Li₂MnVO₄ in Pc by r2SCAN+U => maximum local magnetic moment 3.98 μB, magnetisation μ_0M 0.00 T, energy by which FM order is favored over the best competing order -19.3 meV per magnetic atom
Mg2CoMnO4 in R3m by r2SCAN+U => maximum local magnetic moment 4.21 μB, magnetisation μ_0M 0.00 T
Rh₂CoSn in I4/mmm by r²SCAN => maximum local magnetic moment 2.12 μB, magnetisation μ_0M 0.54 T, magnitude of the spin polarisation of the Fermi-level density of states 23 %, energy by which FM order is favored over the best competing order 55 meV per magnetic atom; vs lab value: saturation moment per atom 0.61 μB
TlAgF₆ in R3̄ by r²SCAN => maximum local magnetic moment 0.95 μB, magnetisation μ_0M 0.00 T, energy by which FM order is favored over the best competing order -14 meV per magnetic atom
MgMnFeF₆ in P4₂nm by r2SCAN+U => maximum local magnetic moment 4.24 μB, magnetisation μ_0M 0.00 T, energy by which FM order is favored over the best competing order -8 meV per magnetic atom
Mn₂RuPt in I4/mmm by PBE => maximum local magnetic moment 2.94 μB, magnetisation μ_0M 0.00 T, magnitude of the spin polarisation of the Fermi-level density of states 0.0 %, energy by which FM order is favored over the best competing order -308.3 meV per magnetic atom
Li₂CuTiO₄ in I4̄m2 by r²SCAN => maximum local magnetic moment 0.55 μB, magnetisation μ_0M 0.00 T, energy by which FM order is favored over the best competing order -89 meV per magnetic atom
Zn3Al2CrO8 in C2/m by r2SCAN+U => maximum local magnetic moment 1.86 μB, magnetisation μ_0M 0.00 T, energy by which FM order is favored over the best competing order -7 meV per magnetic atom
Pb₄CuO₅ in C2/m by r²SCAN => maximum local magnetic moment 0.62 μB, magnetisation μ_0M 0.00 T, energy by which FM order is favored over the best competing order -10 meV per magnetic atom
EuPO₄ in I4₁/amd by r²SCAN (remark: the magnetic order is undecided) => maximum local magnetic moment 5.97 μB, magnetisation μ_0M 0.92 T, energy by which FM order is favored over the best competing order 1 meV per magnetic atom
KMo₂F₇ in C2 by r2SCAN+U => maximum local magnetic moment 1.59 μB, magnetisation μ_0M 0.00 T, energy by which FM order is favored over the best competing order -27 meV per magnetic atom
RbCaU₂Se₄ in R3̄m by PBE => maximum local magnetic moment 2.51 μB, magnetisation μ_0M 0.32 T, magnitude of the spin polarisation of the Fermi-level density of states 85 %, energy by which FM order is favored over the best competing order 0.0 meV per magnetic atom
Ti2Mn3Fe in P63/mmc by r²SCAN => maximum local magnetic moment 2.21 μB, magnetisation μ_0M 0.00 T, magnitude of the spin polarisation of the Fermi-level density of states 0.0 %
Mn₃O₄Br in P4/nmm by PBE => maximum local magnetic moment 3.07 μB, magnetisation μ_0M 0.34 T, energy by which FM order is favored over the best competing order -133 meV per magnetic atom
FeCoP in F-43m by r²SCAN => maximum local magnetic moment 1.73 μB, magnetisation μ_0M 0.00 T, magnitude of the spin polarisation of the Fermi-level density of states 0.0 %, energy by which FM order is favored over the best competing order -14.2 meV per magnetic atom
MnSnO₄ in I4₁md by r2SCAN+U => maximum local magnetic moment 2.60 μB, magnetisation μ_0M 0.00 T, energy by which FM order is favored over the best competing order -3.9 meV per magnetic atom
V₄O₇ in P1̄ by HSE06 => maximum local magnetic moment 1.42 μB, magnetisation μ_0M 0.63 T, energy by which FM order is favored over the best competing order 6 meV per magnetic atom
TlEuI₃ in Cmcm by PBE => maximum local magnetic moment 6.91 μB, magnetisation μ_0M 0.37 T, energy by which FM order is favored over the best competing order 0.0 meV per magnetic atom
LiWF₄ in P2/c by r2SCAN+U => maximum local magnetic moment 1.44 μB, magnetisation μ_0M 0.00 T, energy by which FM order is favored over the best competing order -28 meV per magnetic atom
Sc₂Co₆Zn₁₁ in Cm by PBEsol => maximum local magnetic moment 1.43 μB, magnetisation μ_0M 0.27 T, magnitude of the spin polarisation of the Fermi-level density of states 35 %, energy by which FM order is favored over the best competing order 41 meV per magnetic atom
Ba₄Co₂Sc₂O₁₁ in R3̄m by r2SCAN+U => maximum local magnetic moment 2.93 μB, magnetisation μ_0M 0.00 T, energy by which FM order is favored over the best competing order -10 meV per magnetic atom
K4NiPd3F12 in Im-3m by r2SCAN+U => maximum local magnetic moment 1.70 μB, magnetisation μ_0M 0.00 T
CoCr₂O₇ in C2 by r2SCAN+U => maximum local magnetic moment 2.58 μB, magnetisation μ_0M 0.00 T, energy by which FM order is favored over the best competing order -3 meV per magnetic atom
BaNi₂F₆ in Fm3̄m by r²SCAN => maximum local magnetic moment 1.68 μB, magnetisation μ_0M 0.00 T, energy by which FM order is favored over the best competing order -118.2 meV per magnetic atom